{"compound": "3R-CuYO2", "system": "shear strain of +6.75% between the [0001] and [1-100] directions", "method": "PET-OMAD-S+D3(BJ) (machine-learned potential)", "elastic strain energy [meV atom⁻¹]": 2.694, "shearing stress (τ) [GPa]": 0.718}
{"compound": "Ga3AlN4", "space_group": "No. 26", "system": "+1.5% strain applied along the [100] axis", "method": "GGA-PBE", "calculated minimum direct band gap [eV]": 2.198, "measured": "Ga3AlN4 (alloy, P63mc): band gap = 3.95 eV (film, 106 nm, 300 K, spectroscopic ellipsometry)"}
{"compound": "SnGeSeTe", "space_group": "No. 6", "system": "shear strain of +1.8% between the [100] and [010] directions", "method": "HSE06@PBE", "calculated minimum direct band gap [eV]": 0.982}
{"compound": "YAgSTe", "space_group": "No. 25", "system": "-2% biaxial strain parallel to (001)", "method": "PBE0@PBE", "calculated energy band gap [eV]": 1.61}
{"compound": "wurtzite CdS", "space_group": "P63mc", "system": "-0.75% biaxial strain in the (0001) plane", "method": "GGA-PBE", "remark": "without LO-TO splitting", "maximum zone-center phonon frequency (no LO-TO splitting) [cm^-1]": 283, "measured": "CdS (F-43m): highest zone-centre phonon = 246 cm⁻¹ (film, 4.1 nm, 100 K, in situ resonant Raman)"}
{"compound": "CdHg4Se5", "space_group": "No. 160", "method": "r²SCAN0", "calculated minimum direct band gap [eV]": 0.932}
{"compound": "HfWSi", "space_group": "No. 156", "method": "vdW-DF2", "lowest zone-center optical phonon frequency (negative if imaginary) [cm^-1]": 99.80}
{"compound": "ZrMoS8", "space_group": "No. 89", "method": "LDA", "remark": "doubtful: it includes the strain energy of another functional's geometry", "enthalpy of formation [eV/atom]": -0.78}